Simulation summary

We ran LDA on the monoclinic HfO$_2$ (010) surface (space group P2$_1$/c) (slab thickness = 7.7 Å) and found that its calculated band gap is 1.88 eV. Experiment gives bulk HfO2 (monoclinic, P21/c) a band gap of 5.7 eV. We ran PBE+D3(BJ) on ordered CdTe$_{0.5}$Se$_{0.5}$ (space group P$\bar{4}$m2) and found that its calculated band gap is 0.48 eV. We ran PBE+D3 on delafossite CuInO2 (space group R-3m) (remark: doubtful: the gap is so narrow that the bands may be crossed or inverted) and found that its calculated band gap is 0.06 eV. When a two-dimensional crystal of MoReS$_3$Se (space group Pm) (thickness of 2 layers) is calculated with rev-vdW-DF2, the calculated band gap is 0.00 eV. We ran HSE06@PBE on NaBiO$_2$ (space group C2/c) and found that its calculated band gap is 1.97 eV. We ran HSE06@PBE on a two-dimensional crystal of Zr$_3$Se$_2$S$_4$ and found that its calculated band gap is 1.97 eV. We ran rev-vdW-DF2 on the (100) surface of BaMgSi (space group P4/nmm) (6.9 Å film) and found that its calculated band gap is 0.00 eV. When the (001) surface of scheelite-type PbWO4 (space group I41/a) (11.9 Å film) is calculated with PBE0@PBE, the calculated band gap is 5.07 eV. Measurements on bulk PbWO4 (I41/a) find an optical gap of 4.2 eV (room-temperature reflectance maximum). When SnSSe (space group C2/m) is calculated with optB86b-vdW, the calculated band gap is 0.64 eV. When SnSSe (alloy, P-3m1) is measured, the band gap is 1.59 eV (nanostructure, diffuse reflectance). When corundum-type Ga$_2$O$_3$ is calculated with r²SCAN+D4, the calculated band gap is 3.08 eV. As measured, it has a band gap of 5.1 eV (α, corundum). We ran PBE on defect chalcopyrite ZnAl$_2$Se$_4$ and found that its calculated band gap is 2.14 eV. When ZnAl2Se4 (I-4) is measured, the band gap is 3.52 eV (13 K, optical energy gap). We ran r2SCAN on ordered Al$_{0.875}$Ga$_{0.125}$ (space group Fm$\bar{3}$m) and found that its calculated band gap is 0.00 eV. We ran PBEsol on CuAgBr$_2$ (space group R3m) and found that its calculated band gap is 0.35 eV. When CrNbS2Se2 (space group P2/m) is calculated with rev-vdW-DF2, the calculated band gap is 0.00 eV. We ran LDA on a two-dimensional crystal of Bi$_3$SbSeTe$_5$ (space group Cm) (thickness of 3 layers) and found that its calculated band gap is 0.27 eV. When CaZnCu$_4$O$_6$ (space group Pmm2) is calculated with optB88-vdW, the calculated band gap is 0.00 eV. We ran r2SCAN on a (100)-oriented film of InSb (thickness ~12 Å, As replacing the outermost Sb atoms) and found that its calculated band gap is 0.00 eV. When the (001) surface of CoCu (space group P2/m) (6.1 Å film) is calculated with PBE, the calculated band gap is 0.00 eV. We ran HSE06+D3(BJ) on In$_3$P$_2$Sb (space group I$\bar{4}$m2) and found that its calculated band gap is 0.77 eV. When the SrB$_6$ (311) surface (space group Pm$\bar{3}$m) (slab thickness = 5.0 Å) is calculated with HSE06, the calculated band gap is 0.51 eV. Measurements on bulk SrB6 (cubic hexaboride, Pm-3m) find a band gap of 1.15 eV (single crystal, ARPES). We ran HSE06@PBE on the ordered Sn$_{0.5}$Si$_{0.5}$O$_2$ (001) surface (space group P2$_1$) (slab thickness = 9.4 Å) and found that its calculated band gap is 4.28 eV. When the AlBN$_2$ (11$\bar{2}$0) surface (space group P3m1) (slab thickness = 5.7 Å) is calculated with PBE, the calculated band gap is 2.32 eV. When the Li$_2$VO$_2$F (110) surface (space group C2/m) (slab thickness = 7.9 Å) is calculated with PBEsol, the calculated band gap is 0.47 eV. We ran PW91 on Li2TaNbO6 (space group R3) and found that its calculated band gap is 3.56 eV.